Calculated properties

monoclinic Zr4Sb2O11 [C2/c]
functional: hybrid DFT (HSE06)
computed energy band gap: 4.53 eV

Li2InAlTe4 [I-4], start: r²SCAN
functional: GW (G0W0 from r2SCAN)
computed energy band gap: 3.06 eV

rhombohedral TaNaN2 [R-3m]
functional: hybrid DFT (HSE06)
computed energy band gap: 2.24 eV

orthorhombic Sb4Se3S3 [Pmc21]
functional: DD-RSH-CAM with spin-orbit coupling
computed energy band gap: 1.37 eV
experiment: Sb4Se3S3 (alloy, Pnma): band gap = 1.33 eV (nanostructure, optical absorption)